Simulation summary

scandium aluminate (C2/m), under biaxial strain of -2.25% in the (001) plane by rigid-ion Morse (force field) -> strain energy E$_s$ 12.79 meV per atom, mean in-plane stress σ$_∥$ (positive = tensile) -9.139 GPa
cubic lead titanate, Pm-3m starting model by GGA-PBE -> E − E(P4mm) 43.78 meV per atom
tetragonal bismuth oxychloride (P4/nmm) by RPBE+D3 -> theoretical minimum direct band gap 2.943 eV [experiment: smallest direct gap = 3.5 eV (298 K, optical absorption)]
MoW$_3$S$_7$Se (P3m1), under biaxial strain of +1% in the (0001) plane by PBE+D3(BJ) -> lowest q = 0 optical phonon frequency ν$_{opt}$ (minus sign if imaginary) 19.21 cm-1
Al$_3$AsSb$_2$ (P3m1) by GGA-PBEsol -> C13 31.90 GPa, C33 113.7 GPa, C44 27.48 GPa
VAsF (Cmmm) by LDA+U (remark: not the ground state) -> average DOS within approximately ±0.2 eV of the Fermi level 0.360 states/eV per atom, degree of spin polarisation around E$_F$ -9.06 %, largest single-site spin moment (m$_{max}$) 2.334 μB
ZrGeSi (C2/c), uniaxial [001] strain of -3.6% by GGA-PBEsol -> theoretical bandgap 0.00 eV
CdPbSe$_2$ (R$\bar{3}$m), under biaxial strain of +3% in the (0001) plane by GGA-PBE -> orientationally averaged effective hole mass (harmonic average) 0.297 m_e, strain energy E$_s$ 11.44 meV per atom, mean in-plane stress σ$_∥$ (positive = tensile) 2.229 GPa
B20 PtAl (P213) by optB88-vdW -> theoretical bandgap 0.00 eV [experiment: band gap = 0 eV (cubic chiral B20 (FeSi type), metallic, no gap)]
Bi$_2$PbTe$_4$ (I$\bar{4}$m2) by GFN1-xTB (tight binding) (remark: without LO-TO splitting) -> highest optical phonon frequency at Γ 156 cm-1
HfS2 (P-3m1), on the lattice of HfSe2 by DFT-LDA -> theoretical bandgap 1.07 eV [experiment: unstrained HfS2 (P-3m1): band gap = 1.7 eV]
In$_2$Ni$_3$PBr (R3m), +2% biaxial strain in (0001), no Poisson relaxation by GGA-PBEsol -> mean nearest-neighbor separation 2.339 Å, shortest Br nearest-neighbour distance 2.359 Å, maximum first-shell bond length around bromine 2.359 Å